DFT results

| crystal | space group | case | method | V/N [Å³/atom] | experimental value |
|---|---|---|---|---|---|
| Pb3Sn2Se5 | I4/mmm, #139 | under biaxial strain of +0.5% in the (001) plane | vdW-DF2 | 32.5 | - |
| ZnInBiTe | R3m, #160 | - | PET-OMAD-S (machine-learned potential) | 33.0 | - |
| CeFeSi | P4/nmm, #129 | under biaxial strain of +2.25% in the (001) plane | PET-OMat-S (machine-learned potential) | 18.6 | - |
| ordered In0.25Al0.75Sb0.75As0.25 | P3m1, #156 | under biaxial strain of +1% in the (11-20) plane | DFT-HSE06 | 29.4 | - |
| RbSc5Te8 | C2/m, #12 | - | DFT-PBEsol | 30.4 | - |
| calcium stannate (CaSnO3) | R-3, #148 | - | DFT-HSE06 | 13.4 | volume = 13.29 Å³/atom (diffraction) |
| Ga7N2As3Sb2 | R3m, #160 | - | r2SCAN+rVV10 | 20.8 | - |
| Mn2Ga3 | P4/m | spins alternating (001) planes | DFT-r2SCAN | 14.4 | - |
| HfTiZr2Ta4Ge4 | P4mm | +1% uniaxial strain along [100] | DFT-PBEsol | 17.8 | - |
| BaAg2ZnSi | Imm2, #44 | - | DFT-HSE06 | 23.1 | - |
| Ti4PdPtNi2Si4 | Pm, #6 | - | DFT-HSE06 | 15.3 | - |
| SrPd2SnP | I4mm, #107 | under biaxial strain of -1.2% in the (001) plane | DFT-PBEsol | 19.9 | - |
| Cd3Zn3SSe5 | P3m1, #156 | - | M06-SX | 25.0 | - |
| carbon dioxide (CO2) | P42/mnm, #136 | 4 GPa | r2SCAN+D3(BJ) | 11.2 | CO2 (Pa-3) at ambient pressure: volume = 14.82 Å³/atom (150 K, diffraction) |
| NbCuCo | P63/mmc, #194 | - | DFT-r2SCAN | 13.2 | - |
| InSbSe2 | C2/c, #15 | - | MACE-MPA-0 (machine-learned potential) | 28.6 | - |